[r2SCAN+rVV10] hexagonal Pd2SnSb (P-6m2, No. 187): energy of formation = -0.5 eV/atom
[r2SCAN meta-GGA] monoclinic Hf2Pd3Zn (C2/m, No. 12): net moment = 0.0 μB/atom
[r2SCAN meta-GGA] Si2ON2 (Cmc21): volume = 12 Å³/atom; vs lab value: volume 11.82 Å³/atom (diffraction)
[r2SCAN meta-GGA] Rb2ZnSnSe4 (I-4): net moment = 0.0 μB/atom